First-principles data

MoB4 (110) (space group Immm, No. 71) (7.6 Å film) was studied in DFT-PBEsol, where its E_surf equals 2.30 J/m2. WSiC2 (11-20) (space group R3m, No. 160) (9.3 Å film) was studied in DFT-PBEsol (remark: doubtful: it includes the strain energy of another functional's geometry), where its E_surf equals 2.28 J/m2. Within DFT-PBEsol, LiNbO3 (001) (space group C2/c, No. 15) (19.6 Å film) is found to have an EA of 3.50 eV. As measured, LiNbO3 (R3c) has an electron affinity of 1.5 eV. Within DFT-PBE, α-WP2 (100) (14.9 Å film) is found to have an average DOS within approximately ±0.2 eV of the Fermi level of 0.444 states/eV per atom. Ge3C (11-20) (space group P3m1, No. 156) (7.3 Å film) was studied in DFT-PBE, where its EA equals 4.28 eV. A sheet of Hf4ZrS10 (space group C2/m) (1 layer) was studied in PBE+D3(BJ), where its EA equals 5.20 eV. Within DFT-r2SCAN, TiHfNbC3 (space group P3m1, No. 156) is found to have an average DOS within approximately ±0.4 eV of the Fermi level of 0.242 states/eV per atom. In3GaAlAs5 (space group R3m, No. 160) was studied in MACE-MPA-0 (machine-learned potential), where its elastic constant C44 equals 20.10 GPa, its Poisson's ratio (Voigt–Reuss–Hill average) equals 0.317, its H_V (empirical estimate) equals 3.477 GPa, its longitudinal wave velocity of the polycrystalline aggregate equals 4.155 km/s, its transverse sound velocity v_t of the polycrystalline aggregate equals 2.150 km/s and its elastic Debye temperature θ_D equals 238.3 K. Within DFT-PBE, a (110)-oriented surface of krutaite (CuSe2) (6.6 Å film) is found to have an E_surf of 0.33 J/m2. Within HSE06@PBE, the (11-20) surface of Mg2SSe (space group R-3m) (3.8 Å film) is found to have an EA of 3.16 eV. Within MACE-MPA-0 (machine-learned potential), Fe2CoNi (110) (space group P4/mmm, No. 123) (8.2 Å film) is found to have an E_surf of 2.17 J/m2. Barium on the yttrium site in LaYO3 (space group P-3m1, No. 164) (16.7% Ba) was studied in HSEsol, where its calculated maximum gap around the Fermi energy equals 5.218 eV, its calculated E_gap (HOMO-LUMO) equals 0.000 eV, its net spin magnetic moment per cell equals 1 μB and its maximum local spin moment equals 0.155 μB. Br substituting for S (site 2 of 3) in W4S3Se5 (space group P3m1) (1 in 9) was studied in PBE+D3(BJ) (remark: doubtful), where its calculated maximum gap around the Fermi energy equals 0.213 eV. The (100) surface of GaAlS3 (space group C2/m) (15.1 Å film) was studied in HSE06@PBE, where its calculated electronic band gap equals 2.00 eV. A 2D sheet of BiSbSeTe2 (space group R3m, No. 160) (2 layers) was studied in optB88-vdW (remark: doubtful), where its ionization energy equals 5.27 eV. Within DFT-PBEsol, Zn6AsP2Br3 (space group P2, No. 3) is found to have an effective mass of electrons of 0.41 m_e. Within r²SCAN+rVV10, MgZn2Si3N6 (space group Cm) is found to have a cell volume per atom of 10.5 A^3/atom. Hf3SnO8 (space group Immm, No. 71) was studied in PBE0@PBE, where its calculated maximum gap around the Fermi energy equals 5.319 eV and its calculated E_gap (HOMO-LUMO) equals 5.319 eV. The (11-20) surface of GaBNSb (space group R3m) (3.5 Å film) was studied in DFT-PBEsol, where its ionization energy equals 4.90 eV. Within PBE+D3(BJ), iodine on the chlorine site (site 4 of 4) in HfTiCl8 (space group P2, No. 3) (1 in 24) is found to have a length of lattice vector a of 6.124 Å, a b-axis length of 7.379 Å, a c-axis lattice parameter of 6.323 Å, an average nearest-neighbor distance at the 2-coordinate dopant site of 2.852 Å and a relative change in volume per atom of 2.910 %. The (11-20) surface of CdHgS2 (space group P3m1) (4.2 Å film) was studied in PW91, where its ionization energy equals 6.06 eV. Fe2GaAs (100) (space group P21, No. 4) (13.6 Å film) was studied in DFT (LDA) (remark: doubtful), where its ⟨d_NN⟩ equals 2.304 Å, its distance between the top and bottom atomic planes of the slab equals 13.17 Å and its shortest interatomic distance equals 2.253 Å. Li2AgSn (space group Fm-3m, No. 225) was studied in DFT-r2SCAN, where its length of lattice vector a equals 6.467 Å. Measurements on Li2AgSn (Fm-3m) find a = 6.565 Å (diffraction). ZrGeO4 (010) (space group Cmmm, No. 65) (10.0 Å film) was studied in DFT-PBEsol, where its EA equals 6.24 eV.